We ran MACE-MPA-0 (machine-learned potential) on BiScS2 in C2/c, #15 (-2.4% uniaxial strain along [010], other dimensions held) (remark: without LO-TO splitting) and found that its highest phonon wavenumber at q = 0 (without LO–TO splitting) is 339 cm-1.
We ran PBEsol on PdCsBr3 in C2/m, #12 (+3% biaxial strain in the (100) plane) (remark: without LO-TO splitting) and found that its highest phonon wavenumber at q = 0 (without LO–TO splitting) is 265 cm-1.
When GaInSTe in P-3m1, #164 (-1% biaxial strain in the (0001) plane) is calculated with r2SCAN+D3(BJ) (remark: without LO-TO splitting), the highest phonon wavenumber at q = 0 (without LO–TO splitting) is 289 cm-1.
We ran PBEsol on CoPd5 in P-62m (+2.25% biaxial strain in the (10-10) plane, other dimensions held) (remark: without LO-TO splitting) and found that its highest phonon wavenumber at q = 0 (without LO–TO splitting) is 203 cm-1.
When Sn2Pb2CdTe5 in Imm2, #44 is calculated with r2SCAN (remark: without LO-TO splitting), the highest phonon wavenumber at q = 0 (without LO–TO splitting) is 121 cm-1.
We ran LDA on BaSrO4 in Cmmm (remark: without LO-TO splitting) and found that its highest phonon wavenumber at q = 0 (without LO–TO splitting) is 957 cm-1.
When MoYGe in P4/nmm, #129 is calculated with PET-OMat-S (machine-learned potential) (remark: without LO-TO splitting), the highest phonon wavenumber at q = 0 (without LO–TO splitting) is 238 cm-1.
When Cu4K4SeS3 in Imm2, #44 (-2.4% biaxial strain in the (010) plane) is calculated with PET-OMAD-S+D3(BJ) (machine-learned potential) (remark: without LO-TO splitting), the highest phonon wavenumber at q = 0 (without LO–TO splitting) is 387 cm-1.
When BaZrO3 in I4/mcm (-1.5% biaxial strain in the (001) plane) is calculated with r2SCAN (remark: without LO-TO splitting), the highest phonon wavenumber at q = 0 (without LO–TO splitting) is 814 cm-1. Experiment gives unstrained BaZrO3 (cubic perovskite, Pm-3m) a highest zone-centre phonon of 516 cm⁻¹ (single crystal, infrared reflectivity with Kramers-Kronig analysis).
We ran PBEsol on AlB2N3 in Cmc21, #36 (+2% biaxial strain in the (001) plane) (remark: without LO-TO splitting) and found that its highest phonon wavenumber at q = 0 (without LO–TO splitting) is 1064 cm-1.
We ran HSE06 on Sr2Zn3CdO6 in C2 (on the lattice of Ba2Zn3CdO6) (remark: without LO-TO splitting) and found that its highest phonon wavenumber at q = 0 (without LO–TO splitting) is 588 cm-1.
We ran PBEsol on ZnPb5MgTe7 in R3m, #160 (remark: without LO-TO splitting) and found that its highest phonon wavenumber at q = 0 (without LO–TO splitting) is 264 cm-1.
When Al3YO6 in R3, #146 (+2.25% uniaxial strain along [0001]) is calculated with PBEsol (remark: without LO-TO splitting), the highest phonon wavenumber at q = 0 (without LO–TO splitting) is 730 cm-1.
We ran LDA on mercury peroxide in Pa-3, #205 (remark: without LO-TO splitting) and found that its highest phonon wavenumber at q = 0 (without LO–TO splitting) is 796 cm-1.
We ran PET-OMAD-S (machine-learned potential) on RhLiKRbH6 in P3m1, #156 (remark: without LO-TO splitting) and found that its highest phonon wavenumber at q = 0 (without LO–TO splitting) is 1851 cm-1.
We ran HSEsol on GaLi3 in Fm-3m, #225 (-2.4% biaxial strain in the (110) plane) (remark: without LO-TO splitting) and found that its highest phonon wavenumber at q = 0 (without LO–TO splitting) is 425 cm-1.